Simulation summary

formula; space group; system; functional; remark; result; observed
LiLaIn6 intermetallic; P4/mmm; -; DFT (r2SCAN); doubtful: the k-mesh, or the interpolation on it, may be too coarse; volume 25.0 Å³ per atom; -
wurtzite MgO; P63mc; -; DFT (r2SCAN); -; calculated smallest direct gap 4.231 eV; "MgO (Fm-3m): band gap = 7.67 eV (ground-state structure, not zinc-blende; at Γ)"
gallium aluminum nitride (GaAlN2); P3m1; ordered P3m1 structure with 33% unlike-atom pairs; DFT (LDA); -; calculated band gap 2.54 eV; -
Fe4PtNi3 intermetallic; Cmmm; uniaxial [010] strain of +2%, laterally clamped; DFT (PBE); -; "mean distance to the nearest neighbour 2.529 Å; shortest distance from Pt to its first shell of neighbours 2.566 Å; longest distance from Pt to its first shell of neighbours 2.621 Å"; -
cubic K2ReBr6; Fm-3m; -; DFT (PBE); not the ground state; "shear modulus (Hill average) 5.11 GPa; Young's modulus (Hill average) 13.24 GPa; elastic constant C11 15.99 GPa; elastic constant C12 8.19 GPa; elastic constant C44 6.12 GPa; largest spin moment on one atom 2.350 μB"; -
indium gallium telluride (InGaTe2); I4/mcm; under biaxial strain of +1.2% in the (001) plane; CHGNet 0.3.0 (machine-learned potential); -; volume 32.1 Å³ per atom; -
YScInN3; I4mm; -; HSE03; -; calculated band gap 1.52 eV; -
GeSi2O6; C222; -1.6% [100] uniaxial strain; DFT (PBE); -; "lattice constant a 5.085 Å; lattice constant b 9.127 Å; lattice constant c 5.748 Å; density 2.799 g/cm³; mean distance to the nearest neighbour 1.635 Å; shortest distance from Si to its first shell of neighbours 1.617 Å"; -
InTe2; P-3m1; -1% biaxial strain in the (001) plane; PW91; -; "density of states within about 0.2 eV of the Fermi level 0.611 states/eV per atom; energy relative to the unstrained cell 1.329 meV/atom; mean in-plane stress, positive in tension -0.592 GPa"; -
HfSiS; P4/nmm; -; PET-OMat-S (machine-learned potential); -; "elastic constant C44 89.05 GPa; Poisson's ratio (Hill average) 0.213; longitudinal speed of sound in a polycrystal 5.693 km/s; transverse speed of sound in a polycrystal 3.438 km/s; elastic Debye temperature 442.5 K"; -
CoLi6B4O10; P-1; -; DFT (r2SCAN); -; largest spin moment on one atom 2.700 μB; -
strontium copper antimonide (SrCuSb); P63/mmc; under biaxial strain of +3% in the (0001) plane; DFT (PBEsol); -; volume 26.0 Å³ per atom; -
ZrOSe; F-43m; -; DFT (PBE); -; volume 17.9 Å³ per atom; -
Hg-1223 (Cu3Ca2Ba2HgO8); -; under biaxial strain of +1.5% in the (100) plane; CHGNet 0.3.0 (machine-learned potential); -; "energy relative to the unstrained cell 2.384 meV/atom; mean in-plane stress, positive in tension 1.573 GPa"; -
2H-CuAlO2; P63/mmc; at 12 GPa; rigid-ion Morse (force field); -; volume 9.3 Å³ per atom; CuAlO2 (P63/mmc) at ambient pressure: volume = 9.99 Å³/atom (diffraction)
copper cadmium gallium selenide (CuCd2GaSe4); I-42m; -; DFT (r2SCAN); -; energy of formation -0.65 eV per atom; -
simple cubic elemental antimony; -; at 1 GPa; DFT (PBE); doubtful; density of states within about 0.2 eV of the Fermi level 0.492 states/eV per atom; -
La2Co3Cu3; Pmmm; +2.4% biaxial strain in the (001) plane; PET-OMat-S (machine-learned potential); -; volume 16.3 Å³ per atom; -
β-trisilicon tetranitride; P63/m; -; SevenNet-0+D3(BJ) (machine-learned potential); -; volume 10.5 Å³ per atom; volume = 10.39 Å³/atom (200 K, diffraction)
wurtzite AlSb; P63mc; +2% biaxial strain in the (10-10) plane; DFT (PBE); -; lowest optical phonon at the zone centre (negative if imaginary) 49.78 cm⁻¹; -
Zn7S5Se2; I-4m2; -; PET-MAD-S 1.6+D3(BJ) (machine-learned potential); -; energy of formation -0.99 eV per atom; -
B2NSb; P-6m2; -; SCAN; doubtful: it includes the strain energy of another functional's geometry; energy of formation 1.66 eV per atom; -
vanadium molybdenum nitride (VMoN2); P3m1; with the lattice vectors of NbMoN2; DFT (PBE); -; calculated band gap 0.00 eV; -
Ti5SnAs6; C2/m; -; SevenNet-0 (machine-learned potential); -; volume 18.3 Å³ per atom; -